Calculations on Cr₂NiPt₅ (I4/mmm, no. 139) with HSE06 yield a near-Fermi-level density of states (DOS, window half-width ≈ 0.2 eV) of 0.499 states/eV per atom, a DOS spin polarization near E_F of 37.85 % and a maximum local spin moment of 3.448 μ_B.
With r2SCAN0, we obtain for CaPbTi₂O₆ (P4mm, no. 99) a theoretical minimum direct energy gap of 5.489 eV.
With LDA+U, we obtain for CaCrF₅ (Immm, no. 71) a maximum local spin moment of 2.772 μ_B.
With HSE03, we obtain for chalcopyrite silver aluminum selenide (+1% uniaxial strain along [001]) a theoretical minimum direct energy gap of 2.115 eV and a median optical excitation energy of 6.260 eV. Measurements on unstrained AgAlSe2 (I-42d) find a band gap of 2.7 eV (powder, diffuse reflectance).
With PET-OMAD-S (machine-learned potential), we obtain for AgZnTe₂ (Amm2, no. 38) a speed of sound (shear waves, polycrystal) of 1.232 km/s and a Debye temperature Θ_D from the average sound velocity of 135.4 K.
Calculations on FeAg12In3 (P4/mmm) with r2SCAN yield a formation energy from the elements of 0.05 eV per atom.
With r2SCAN, we obtain for CaMgTeSO8 (P3m1) (remark: doubtful) a harmonic average of the effective mass of holes over crystal directions of 4.251 m_e.
Calculations on C₃H₆N₈O₆ (P-1, no. 2) (at 1 GPa) with HSE06+D3(BJ) yield a theoretical band gap of 3.17 eV.
With r2SCAN+D3(BJ), we obtain for InGa7Se7S (P3m1) (at 1.5 GPa) a theoretical minimum direct energy gap of 1.335 eV.
With r2SCAN, we obtain for TiMoPbC (P6₃mc, no. 186) a formation energy from the elements of -0.34 eV per atom.
With PBEsol, we obtain for Mg₃Mn₃Se₂Te₄ (P3m1, no. 156) a lowest optical phonon frequency at Γ (imaginary shown as negative) of 24.90 cm⁻¹.
Calculations on Pd₃Sn (Fm-3m, no. 225) (on the lattice of Ni3Sn) with PBEsol+DMFT yield a theoretical band gap of 0.00 eV.